crystal  space group  system  measured  functional  remark  result
Au<sub>3</sub>Ge<sub>4</sub>PdSr<sub>2</sub>  Ibam  Ibam chemical order, 25% hetero-pairs  -  DFT-PBEsol  -  N(E) within ~0.4 eV of E<sub>F</sub> 0.394 states/eV per atom; energy difference ΔE with respect to the C222 ordered configuration -2.301 meV per atom
SnSi2  P-3m1  -  -  DFT (LDA)  -  mean atomic volume 23 A^3/atom
ordered PbZr<sub>0.5</sub>Ti<sub>0.5</sub>O<sub>3</sub>  Fm-3m  -  -  DFT-PBE  -  computed lowest direct bandgap 2.534 eV
In8TeSeS6  Cm  -1% biaxial strain in the (010) plane  -  DFT-PBE  -  cell parameter a 9.952 Å; lattice constant b 8.189 Å; lattice parameter c 11.75 Å; D<sub>calc</sub> 5.000 g/cm³; mean nearest-neighbor separation 2.572 Å; minimum first-shell coordination distance d<sub>min</sub> of Se 2.659 Å
Ag<sub>3</sub>Co  P-6m2  -  -  DFT-PBE  -  formation energy per atom 0.3 eV per atom
silver nitrate  R3c  +2% strain applied along the [0001] axis  -  DFT-PBEsol  -  computed lowest direct bandgap 1.622 eV
Mg<sub>2</sub>S<sub>6</sub>SeZn<sub>5</sub>  R3m  -  -  DFT (LDA)  -  effective mass of electrons 0.16 m0
spinel In<sub>2</sub>MnO<sub>4</sub>  -  -  a = 9.007 Å (powder)  DFT-PBEsol  -  D<sub>calc</sub> 6.343 g/cm³; mean nearest-neighbor separation 2.098 Å; cell parameter a 9.004 Å; mean bond length between the In site and its 6 nearest neighbours 2.188 Å
ordered In<sub>0.375</sub>Ga<sub>0.5</sub>Al<sub>0.125</sub>As  Pm  biaxially strained by +1% in the (001) plane  -  DFT-PBE  -  longest In–X distance (X = first-shell neighbor) 2.673 Å; lattice strain Δd/d<sub>0</sub> of the (001) planes -0.550 %
BC<sub>2</sub>Hf<sub>2</sub>Zr  P3m1  -  -  PET-OMAD-S (machine-learned potential)  -  VRH shear modulus G 134.2 GPa; Young's modulus (Voigt–Reuss–Hill average) 329.6 GPa; second-order elastic constant C<sub>11</sub> 377.9 GPa; second-order elastic constant C<sub>12</sub> 117.1 GPa; second-order elastic constant C<sub>13</sub> 121.9 GPa; second-order elastic constant C<sub>33</sub> 339.5 GPa
21R-SiC  R3m  -1% biaxial strain in the (0001) plane  unstrained SiC (P3m1): volume 10.34 Å³/atom (diffraction)  PET-MAD-S 1.6 (machine-learned potential)  -  mean atomic volume 10 A^3/atom
Ba2Si  Fm-3m  +0.75% biaxial strain in the (001) plane  -  DFT-PBEsol  -  strain energy E<sub>s</sub> 0.585 meV per atom; average in-plane stress (σ<sub>xx</sub> + σ<sub>yy</sub>)/2 (tensile > 0) 0.391 GPa
Hf4In2BO  P-3m1  -  -  AM05  doubtful: it includes the strain energy of another functional's geometry  formation energy per atom -0.9 eV per atom
Al<sub>2</sub>B<sub>2</sub>N<sub>3</sub>Sb  Amm2  -  -  PET-OMAD-S (machine-learned potential)  -  mean atomic volume 14 A^3/atom
2H-tungsten diselenide  -  biaxially strained by -2.25% in the (0001) plane, cell otherwise fixed  WSe2 (P63/mmc): band gap 1.2 eV (n-type)  rev-vdW-DF2  -  computed energy gap 1.0 eV
cubic Cs2AgScF6  #225  constrained to the Cs2AgGaF6 lattice  -  DFT (r2SCAN)  -  computed energy gap 4.3 eV
cubic perovskite SRO  -  at 2.5 GPa  SrRuO3 (Pnma) at ambient pressure: volume 12.08 Å³/atom (diffraction)  DFT-PBE  -  mean atomic volume 12 A^3/atom
Ag<sub>3</sub>In<sub>2</sub>Sn  P4/mmm  +2.25% strain applied along the [100] axis  -  DFT (r2SCAN)  doubtful  longest Ag–X distance (X = first-shell neighbor) 3.185 Å
AuCK<sub>5</sub>O  R3m  -  -  DFT-PBE  -  formation energy per atom 0.0 eV per atom
cubic lead titanate  Pm-3m  -  -  hybrid DFT (HSE06)  -  computed lowest direct bandgap 2.778 eV
BaP<sub>2</sub>Pd<sub>2</sub>  I4/mmm  initial symmetry I4/mmm  -  DFT-PBE  -  formation energy per atom -0.7 eV per atom
ordered Mg<sub>0.5</sub>Cd<sub>1.5</sub>SnO<sub>3</sub>  P3m1  -  -  DFT-PBEsol  -  N(E) within ~0.4 eV of E<sub>F</sub> 0.147 states/eV per atom
HfNbSe<sub>4</sub>  -  two-dimensional (2D) nanosheet, in-plane uniaxial ε = +1%, ⊥ shortest lattice translation  -  LDA (VWN)  -  computed energy gap 0.0 eV
potassium tetrafluoroaluminate  I-4m2  [100]–[001] shear strain: +1.5%  -  PET-OMAD-S (machine-learned potential)  -  strain energy E<sub>s</sub> 0.077 meV per atom; σ<sub>shear</sub> 0.112 GPa